Calculated properties

crystal & space group & system & method & theoretical smallest direct gap [eV] & experiment \\
\hline
pyrochlore-type lanthanum zirconate & - & ε = +4.5% along [001], all other strain components zero & mBJ & 4.331 & - \\
Be$_3$B$_2$O$_6$ & P4$_2$/mnm, no. 136 & uniaxial strain ε = -3% along [100] & HSE06@PBE & 9.986 & - \\
rock-salt zinc oxide & Fm$\bar{3}$m, no. 225 & - & HSEsol & 3.820 & ZnO (P63mc): band gap = 3.2 eV (300 K) \\
ordered Sc$_{0.25}$In$_{0.75}$N & P$\bar{4}$3m, no. 215 & - & GGA-PBEsol & 1.121 & - \\
TiSiC$_2$ & P3m1, no. 156 & - & AM05 & 1.317 & - \\
K$_2$AgLuCl$_6$ & Fm$\bar{3}$m, no. 225 & - & PBE+D3 & 3.919 & - \\
c-boron phosphide & - & - & HSE06@PBE & 4.325 & BP (F-43m): smallest direct gap = 4.25 eV (film, photo- and electroreflectance) \\
Ga2AlAs3 & P3m1 & -2.25% biaxial strain in the (0001) plane & RPBE+D3(BJ) & 0.971 & - \\